First-principles data

With r²SCAN, we obtain for CuPd2Zr (I4/mmm) an electron-phonon resistivity at 300 K of 11.1 micro-ohm cm.

With r²SCAN, we obtain for Ir2Pt (Immm) (on the lattice of Ir2Ni) an electron-phonon resistivity at 300 K of 4.9 micro-ohm cm.

With r²SCAN, we obtain for TiWRu4Al2 (P4/mmm) (remark: doubtful) an electron-phonon resistivity at 300 K of 30.3 micro-ohm cm.

With r²SCAN, we obtain for Cu3Au-type Ir3V an electron-phonon resistivity at 300 K of 10.9 micro-ohm cm.

Calculations on CaMoB4 (P6/mmm) with r²SCAN (remark: doubtful: two programs disagree under PBEsol) yield an electron-phonon resistivity at 300 K of 15.0 micro-ohm cm.

Calculations on AuMg5 (P4/mmm) (in the unit cell of Mg5Ni) with GGA-PBEsol yield an electron-phonon resistivity at 300 K of 5.1 micro-ohm cm.

Calculations on As2MoTa (Imm2) ((100)-plane biaxial strain: +1%) with GGA-PBEsol yield an electron-phonon resistivity at 300 K of 25.9 micro-ohm cm.

Calculations on Ru3PdAl4 (Pmmm) with GGA-PBEsol yield an electron-phonon resistivity at 300 K of 10.4 micro-ohm cm.

Calculations on Au2RuZr (P4/mmm) with r²SCAN yield an electron-phonon resistivity at 300 K of 18.4 micro-ohm cm.

With GGA-PBEsol, we obtain for Mo2N (P63/mmc) an electron-phonon resistivity at 300 K of 28.8 micro-ohm cm.

Calculations on SrAgCu2 (R-3m) with r²SCAN yield an electron-phonon resistivity at 300 K of 12.6 micro-ohm cm.

With r²SCAN, we obtain for RuTa3W2 (P3m1) an electron-phonon resistivity at 300 K of 9.3 micro-ohm cm.

With GGA-PBEsol, we obtain for InTi2Zn (P4/mmm) an electron-phonon resistivity at 300 K of 32.4 micro-ohm cm.

Calculations on NiB (I41/amd) with r²SCAN yield an electron-phonon resistivity at 300 K of 32.5 micro-ohm cm. As measured, NiB (Cmcm) has a resistivity of 50 μΩ cm (295 K).

With r²SCAN, we obtain for OTi6 (Cmmm) an electron-phonon resistivity at 300 K of 44.0 micro-ohm cm.

With GGA-PBEsol, we obtain for La2NiSi3 (Pmm2) an electron-phonon resistivity at 300 K of 59.2 micro-ohm cm.

Calculations on Ir2NbRu (P4/mmm) with GGA-PBEsol yield an electron-phonon resistivity at 300 K of 9.2 micro-ohm cm.

Calculations on NbPdZr2 (P4/mmm) with r²SCAN yield an electron-phonon resistivity at 300 K of 27.8 micro-ohm cm.

With GGA-PBEsol, we obtain for C2MgSSc4 (P-6m2) an electron-phonon resistivity at 300 K of 37.1 micro-ohm cm.

Calculations on GaTi2Zn (I4/mmm) (in the unit cell of Ti2ZnSn) with GGA-PBEsol yield an electron-phonon resistivity at 300 K of 27.9 micro-ohm cm.

Calculations on Si4Ti3W (Pmm2) with GGA-PBEsol yield an electron-phonon resistivity at 300 K of 22.4 micro-ohm cm.

With r²SCAN, we obtain for PdRuTi4 (P4/mmm) an electron-phonon resistivity at 300 K of 21.3 micro-ohm cm.

Calculations on Al2Ni4YZr (P-6m2) with r²SCAN yield an electron-phonon resistivity at 300 K of 25.7 micro-ohm cm.

With GGA-PBEsol, we obtain for Ir2RuW (P4/mmm) (in the unit cell of WRuNi2) an electron-phonon resistivity at 300 K of 6.3 micro-ohm cm.